DFT results

Calculations on the gas-phase dissociation (CF3)2CHOH⁻ (rearranged) → CF3CH(CF2)OH + F⁻ (parent molecule: hexafluoroisopropanol) with ωB97M-V//ωB97X-D3(BJ) (remark: not checked against measurements) yield a dissociation energy at 0 K of 2.18 eV. Calculations on a C atom (in C6H10; bonded to 2 C, and to Si of the surface) of reacted 3-hexyne (turned into C7H13 (with CH3 from the slab, on Si)) on amorphous SiO2 surface at a coverage of 4.1 Si-CH3 groups per nm² (areal coverage of 0.69 per square nanometer) with r2SCAN on r2SCAN+rVV10 geometries (remark: one small patch, and a learned potential made the glass; other products may be lower) yield a Bader charge of C (ground state) of -0.84 e, a Bader charge of C (with the core hole, counting its charge) of -1.48 e and an adsorbate's gain of Bader electrons with the core hole (which overstates the charge transfer) of 0.41. Calculations on a N interstitial in zinc-blende ZnSe with r²SCAN yield a Bader charge of the N atom (defect charge +1) of -1.00 e, a Bader charge of the N atom (defect charge 0) of -1.04 e and a Bader charge of the N atom (defect charge -1) of -1.28 e. With r²SCAN, we obtain for a native C interstitial complexed with B on the Si site in 4H-SiC (P63mc) (polytype 4H, total charge Q = +1, local symmetry Cs) a bond length B-C (the shortest at the defect) of 1.455 Å and a net spin moment of 0 μB. Calculations on an extra Ag atom in amorphous Ti38B25N37 (relaxed from the largest voids, mean over sites) with RPBE on r2SCAN geometries (remark: the same calculation in r2SCAN missed its lab check; a learned potential made the glass; single hops understate the barrier to diffusion) yield a barrier of the easiest single hop of 1.15 eV and a solution energy at the easiest hop's saddle (against bulk Ag) of 3.18 eV. Calculations on the reaction Ba* + F* + Sn(acac)2(g) → Ba(acac)* + SnF(acac)(g) at a top Ba atom (originally bonded to 7 F) on (111) surface of BaF2 (in-plane supercell area: 1.48 nm2) with rev-vdW-DF2//r2SCAN+rVV10 (remark: not checked against measurements) yield a reaction energy of the ligand's uptake of 0.12 eV. With r2SCAN on r2SCAN+rVV10 geometries, we obtain for a free-standing (100) slab of polar orthorhombic (Pca21) HfO2 with 8 cation layers (polar c axis, coverage of 2 H2O per 25 Å² on each face) (remark: the same calculation in r2SCAN+rVV10 missed its lab check) a surface energy (mean of both faces, relative to the crystal and free H2O at 0 K) of -0.10 J/m² and an energy change from the bare film (per H2O taken up, negative if favorable) of -1.427 eV. With GGA-PBEsol, we obtain for polar orthorhombic (Pca21) ZrO2 with Ti on 6.25% of the cation sites ((001) film at 0% biaxial strain, one quasi-random Zr30Ti2O64 cell, uniform polarization reversal with the polar and spacer layers swapping roles) (remark: the same calculation in r2SCAN+rVV10 missed its lab check; real films switch at far lower fields) an intrinsic coercive field from the path's steepest slope (forward) of 9.4 MV/cm and an intrinsic coercive field from the path's steepest slope (backward) of 9.4 MV/cm. With CCSD(T)//ωB97X-D3(BJ), we obtain for dissociative electron capture by gaseous TiF3(NH3) to form the TiF3⁻ anion and neutral NH3 (remark: not checked against measurements; spin-contaminated) a thermochemical threshold energy at 0 K of 0.08 eV. With r2SCAN+rVV10, we obtain for Si(OEt)4 adsorbed on Si(110), with one H on each top Si atom (molecular adsorbate, areal density 0.80 nm⁻²) a net Bader charge on the adsorbate of -0.03 e and a vacuum level shift on adsorption of -0.19 eV. Calculations on [Fe(OH)2(H2O)4] in water (octahedral, S = 2) with B3LYP-D4/C-PCM with 12 explicit outer waters yield a mean bond length from Fe to hydroxide of 2.033 Å, a mean bond length from Fe to water of 2.288 Å, a mean number of hydrogen bonds donated to the outer waters of 9.5 and a mean number of hydrogen bonds accepted from the outer waters of 6. Calculations on an O atom (bonded to 3 In at 2.04 to 2.09 Å) in glassy In2O3 (quenched structure 2, no defects) with HSE06 on r2SCAN geometries (remark: such values missed their lab check; a learned potential made the glass) yield a quadrupole coupling C_Q of ¹⁷O of 5.66 MHz. With transition-state theory on r2SCAN+rVV10, we obtain for the reaction Mo(PhEt)2 → C16H19Mo* + H* (by C-H scission; Mo(PhEt)2 = bis(ethylbenzene)molybdenum) at a full inhibitor layer of trimethoxy(propyl)silane (bound by Si(nPr)(OMe)3 → SiC5H13O2* + CH2O* + ½ H2; 2.0 per nm²), less one molecule per cell, on pristine W(110) (supercell area 1.48 nm², p_gas = 10 Pa) (remark: not checked against measurements; from a constrained structure, not a true saddle; the reference layer relaxed to a lower form; with estimated vibrations) a log10 of the reverse rate constant in s⁻¹ (250 °C) of 7.2 and a log10 of the reaction probability per collision (250 °C) of 0.0. With r2SCAN+rVV10, we obtain for the AbA-CaC-AbA polytype of 3-layer WSe2 (registry given bottom first, anions in caps) a spacing between the facing atomic planes of layers 1 and 2 (from the bottom) of 3.281 Å and a spacing between the facing atomic planes of layers 2 and 3 (from the bottom) of 3.281 Å. With HISS, we obtain for Se on the O site in corundum (Al2O3) (overall spin moment 1 μB when the defect charge is +1, 0 μB when it is 0) (remark: one charge is never the lowest (negative U)) a mass-weighted displacement ΔQ between the charge states (+1/0) of 1.40 amu^½ Å and a largest displacement of an atom between the charge states (+1/0) of 0.14 Å. Experiment gives SrCu2Ga (R-3m) a = 4.271, c = 15.925 Å (diffraction). With GGA-PBEsol, we obtain for SrCu2Ga (R-3m) a lattice constant a of 4.2143 Å and a lattice constant c of 15.8066 Å.